DFT results

r2SCAN+rVV10 run on ordered W₀.₂₅Mo₀.₇₅Se₁.₂₅Te₀.₇₅ (Pm), neutral V_Mo defect (site 2 of 3), 24-atom supercell finished: calculated energy gap between occupied and unoccupied states = 0.000 eV
SOGGA run on ZrNi₂Ge₃(001) surface (I4/mmm), 11.9 Å thick layer finished: near-Fermi-level density of states (DOS, window half-width ≈ 0.2 eV) = 0.645 states/eV per atom
SOGGA run on CaPdSn (P31m), Ag_Pd defect (next to 6 Ca and 3 Sn), substitution level 1/9 (remark: doubtful: it includes the strain energy of another functional's geometry) finished: substitution energy = 0.89 eV
r2SCAN+SOC run on RhAu₃Cu₄(100) surface (C2/m), 4.0 Å thick layer finished: vacuum work function = 5.06 eV
PBEsol run on Mg₄PdAl, slab model of the (100) surface, thickness: approx. 10 Å finished: vacuum work function = 3.59 eV
r2SCAN run on La2Ir2Cu (C2/m), Hf substituting for La, 1 in 12 finished: near-Fermi-level density of states (DOS, window half-width ≈ 0.4 eV) = 0.581 states/eV per atom
HISS run on Ta₃CrAl₂C₂ (P3m1), neutral C_Al defect (15-fold site), 32-atom supercell finished: near-Fermi-level density of states (DOS, window half-width ≈ 0.4 eV) = 0.287 states/eV per atom
SCAN run on Ti₆Pt₇Al₁₆ (Fm3̄m), Au_Pt defect (site 1 of 2), substitution level 1/7 finished: near-Fermi-level density of states (DOS, window half-width ≈ 0.4 eV) = 0.303 states/eV per atom
PET-OMat-S (machine-learned potential) run on La₂CoAg (P2₁/m) (remark: doubtful: it relaxed to a cell whose proportions differ from the given one's by over 8%) finished: average volume per atom = 25.8 Å³/atom
HSE12 run on K₃F₂Br (Immm) finished: calculated Eg (direct) = 6.226 eV
LDA run on Ta₄AuSiC₂ (P6̄m2), Cu_Au defect, substitution level 1/4 finished: near-Fermi-level density of states (DOS, window half-width ≈ 0.4 eV) = 0.441 states/eV per atom
HSE06 run on SnGe₅ (P3̄m1), neutral V_Sn defect, Ge-rich limit, 36-atom supercell (remark: doubtful: it includes the strain energy of another functional's geometry) finished: E_f = 0.47 eV
HSE06 run on Ba₂Rh (P4₂/mnm), neutral Oᵢ defect, 24-atom supercell finished: near-Fermi-level density of states (DOS, window half-width ≈ 0.4 eV) = 0.598 states/eV per atom
r2SCAN run on A15 Nb₃Ir, Cd_Nb defect, substitution level 1/24 (remark: doubtful) finished: substitution energy = 1.54 eV
HSE06 run on ZnSiO3 (R3c) finished: average volume per atom = 8.4 Å³/atom; vs measured: ZnSiO3 (C2/c): volume 11.05 Å³/atom (diffraction)
r2SCAN run on Cd3ZnSn2O8 (Imm2), neutral Zn-on-Cd antisite (4-fold site), 28-atom cell finished: calculated max. energy gap near EF = 0.961 eV, calculated energy gap between occupied and unoccupied states = 0.961 eV
r2SCAN run on ScAgGa (Immm) finished: lattice constant a = 4.461 angstrom, length of lattice vector b = 6.400 angstrom, lattice parameter c = 7.745 angstrom, crystallographic density Dx = 6.684 g cm⁻³, ⟨dNN⟩ = 2.692 angstrom, minimum atomic pair distance r_min = 2.511 angstrom
SCAN+rVV10 run on SrSi7P10 (P1), Se substituting for P (site 3 of 10), 1 in 20 (remark: doubtful: it includes the strain energy of another functional's geometry) finished: substitution energy = 0.77 eV
LDA run on Be₃Cd₁₂AsSe₁₄ (I4̄) (remark: doubtful: the moment doesn't fit the electron count, so bands are partly filled on this k-mesh) finished: calculated max. energy gap near EF = 0.608 eV, calculated energy gap between occupied and unoccupied states = 0.000 eV
HSE06 run on ordered Ba₀.₅Ca₀.₅Mn₂Bi₂ (Pm) (remark: not the ground state; doubtful: it relaxed to a cell whose proportions differ from the given one's by over 8%) finished: calculated band gap = 0.00 eV
PBEsol run on ordered Cd₀.₃₇₅Hg₀.₁₂₅Zn₀.₅S (Pm), neutral Fᵢ defect, 32-atom supercell, referenced to the pure elements finished: E_f = -1.31 eV
PBEsol run on Ag2CrGaF8 (Cmmm), (010) surface, 7.6 Å film finished: surface energy γ = 0.07 J/m²
r2SCAN run on Mg₃Cd₂ZnSe₆ (P3m1), As_Se defect (next to 1 Mg and 3 Zn), substitution level 1/24 finished: cell spin magnetic moment = 1 μB, largest on-site spin moment = 0.367 μB
HSE06 run on ScMoO₂(112̄0) surface (R3̄m), 10.6 Å thick layer finished: vacuum work function = 2.05 eV
r2SCAN run on CeNiSb₂ (P4/nmm), neutral V_Ni defect, 32-atom supercell, referenced to the pure elements finished: E_f = 0.11 eV
sX-LDA run on NbS2Br2, Te substituting for Br in a sheet, 1 in 12 (remark: doubtful) finished: calculated max. energy gap near EF = 1.117 eV
MS-PBEl run on Ti₂Pt(100) surface (I4/mmm), 9.4 Å thick layer finished: vacuum work function = 3.64 eV
HSE06 run on Ni₃Fe(110) surface (P4/mmm), 3.5 Å thick layer finished: total magnetic moment per atom = 1.50 μB/atom
SevenNet-l3i5 (machine-learned potential) run on cubic Laves phase ScAl₂, Cd_Al defect, substitution level 1/16 finished: substitution energy = 0.52 eV
HSE06 run on Ta₉VGe₆ (Amm2), neutral Ta_Ge defect (site 1 of 4), 32-atom supercell, referenced to the pure elements (remark: doubtful: it includes the strain energy of another functional's geometry) finished: E_f = 2.40 eV
r2SCAN run on Sr₂FeMoO₆(100) surface (I4/m), 8.3 Å thick layer (remark: doubtful) finished: vacuum work function = 4.03 eV
HSE06 run on Ga2Al3BSb2As4 (Cm) (remark: doubtful: it includes the strain energy of another functional's geometry) finished: mixing energy relative to Ga₂Al₃BAs₆ and Ga₂Al₃BSb₆ in the Cm structure = 53.09 meV atom⁻¹